DFT results

- orthorhombic Cd3CaO4 in Imm2: DD-r2SCANH with spin-orbit coupling DD-r2SCANH minimum direct gap minus fundamental gap 0.32 eV
- monoclinic Cd2Ag3 in C2/m, (2 1 -1) slab: DFT-r2SCAN surface energy σ 0.78 J m-2
- MnTiSe4 in P2/m: DFT-r2SCAN E_form -0.96 eV atom⁻¹
- monoclinic NbAlO4 in C2/m: first-order quasi-harmonic phonons in HSE06 (with r2SCAN's k-mesh correction) vibrationally corrected HSE06 volume V at T = 300 K 11.76 A^3/atom, degree of cancellation of the positive part of the thermal expansion by negative-γ phonon modes at 300 K with the HSE06 hybrid functional 12 %
- trigonal SbTe2 in P-3m1: DFT-r2SCAN rms Fermi velocity 10.87 10⁵ m/s, intraband plasma frequency for a-axis polarisation 7.08 eV, b-axis plasma frequency 7.08 eV, plasma frequency for light polarized along c 8.31 eV
- orthorhombic Fe2BeO4 in Pnma: Boltzmann equation in r2SCAN+U (remark: without scattering by spins) r2SCAN+U Boltzmann-transport phonon thermal conductivity anisotropy factor (highest/lowest direction) at T = 300 K 1.55, lowest directional κ_L at 300 K (r²SCAN+U) 8.10 W/(m K), orientation-averaged phonon thermal conductivity at T = 300 K from r²SCAN+U Boltzmann transport calculations 10.71 W/(m K)
- half-Heusler SnCuMg: DFT-r2SCAN atomic volume 19.6 A^3/atom [experimental value: volume 20.09 Å³/atom (diffraction)]
- cubic NiCo3 in Pm-3m, double counting: fixed, bands: r2scan, kelvin: 600, wavelength: 5000: r2SCAN+DMFT at 600 K with a fixed double counting E_g from paramagnetic DMFT optics 0.0 eV, DMFT reflectance at 5000 nm 93 %, DMFT-calculated linear absorption coefficient for 5000 nm light 54.5 per μm, optical spectral weight ratio SW_DMFT/SW_band (0.5 eV cutoff) 71 %, solar absorptance α_s of a planar surface (DMFT) 24.7 %, light transmittance τ_v (metal film, thickness 10 nm, DMFT) 22 %
- tetragonal ordered NaIn0.5Al0.5Te2 in I-4: DFT-r2SCAN mass density 4.02 g/cm³, energy relative to the most stable decomposition products -1 meV/atom, cohesive energy E_c 2.95 eV atom⁻¹
- Cs2Li2TiO4 in P-1, (100) surface: DFT-r2SCAN surface energy σ 0.38 J m-2
- tetragonal Pt6ZrY in P4/mmm: DFT-r2SCAN rigidity modulus 90 GPa, E 236 GPa
- trigonal Zr2Sc6O in P-3m1: DFT-r2SCAN rigidity modulus 41 GPa, E 105 GPa
- hexagonal Al4Sc5 in P63/mcm: DFT-PBEsol rigidity modulus 50 GPa, E 122 GPa
- tetragonal Al4Fe8Er in I4/mmm: DFT-r2SCAN mass density 6.64 g/cm³, energy relative to the most stable decomposition products 70 meV/atom, N(E_F) 0.59 per eV per atom
- tetragonal Cu3Pt4Ge in I4/mmm: DFT-r2SCAN net magnetic moment μ 0.00 μB/atom
- orthorhombic Ni3Sr2 in Cmce: isotropic Eliashberg theory in r2SCAN r2SCAN superconducting transition temperature from isotropic Eliashberg theory including any spin-orbit correction 0.0 K